First-principles data

crystal  symmetry  case  method  remark  computed Eg [eV]  expt.
Sr₄O₃F₂  C2/m  -  r²SCAN  -  3.80  -
InBi₂SbTe₆  -  (010)-oriented slab, about 10 Å thick, orientation given in the ordered crystal's axes, with scandium in place of the outermost antimony  PBEsol  -  0.00  -
tetragonal potassium azide  -  -  HSEsol  -  5.51  -
InAg₂AsSe₄  Aem2  -  r²SCANh  -  1.83  -
SnMg₄SeS₂Te₂  Pm  -  HSE03  -  0.95  -
barium gallium tin hydride (BaGaSnH)  P3m1  (11-20) surface plane, slab thickness = 6.8 Å  r²SCAN  doubtful: the gap is so narrow that the bands may be crossed or inverted  0.05  -
Zr-Pt-Cu compound Zr₄PtCu  -  (100)-oriented slab, thickness ≈ 10 Å, Hf substituted for the outermost Zr  r²SCAN  -  0.00  -
Pd3InSn  C2/m  (100) surface, 4.9 Å film  PBEsol  -  0.00  -
(100) CuClI surface  P-1  slab thickness = 12.1 Å  HSE06  -  0.00  -
manganese gold oxide (MnAuO₃)  P2₁/m  (100) surface plane, slab thickness = 4.4 Å  HSE06  not the ground state  2.95  -
ordered BaSe₀.₅Te₀.₅  P4/mmm  -  HISS+SOC  -  2.45  -
elemental tin (Sn)  -  (110)-oriented slab, thickness ≈ 8 Å, Bi substituted for the outermost Sn  HSE06  -  0.00  -
AgBC4N4  P-43m  -  HSE06  -  6.07  -
Ca3Y  P4/nmm  -  HSE06  -  0.00  -
V-Cr compound VCr₇  I4/mmm  (100) surface plane, slab thickness = 10.0 Å  r²SCAN  -  0.00  -
niobium boride (Nb₃B₄)  Immm  (100) surface plane, slab thickness = 7.8 Å  r²SCAN  -  0.00  bulk Nb3B4 (Immm): band gap = 0 eV (metallic, no gap)
gadolinium monosilicide (GdSi)  -  (010)-oriented slab, thickness ≈ 8 Å  HISS  -  0.00  -
silver antimonide (Ag₈Sb)  I4/mmm  (100) surface plane, slab thickness = 8.7 Å  HSE06  -  0.00  -
zirconium palladium platinum arsenide (Zr₃Pd₃PtAs₄)  Cm  -  PBEsol  -  0.69  -
copper cadmium aluminum telluride (CuCdAlTe₃)  Cm  -  r²SCAN+D3(BJ)-ATM  -  1.01  -
fcc Ir  Fm-3m  (311) surface, 13.9 Å film  HSE06  -  0.00  bulk Ir (Fm-3m): band gap = 0 eV (a metal, no gap)
Pd2NiAu  P4/mmm  (110) surface, 3.9 Å film  HSE06  -  0.00  -
Mg-Ag-Al-Ga compound Mg₈Ag₆AlGa  I4/mmm  -  HSE06  -  0.00  -
Ti-Mn-Ir compound Ti₅MnIr₆  P2/m  -  HSE06  not the ground state  0.00  -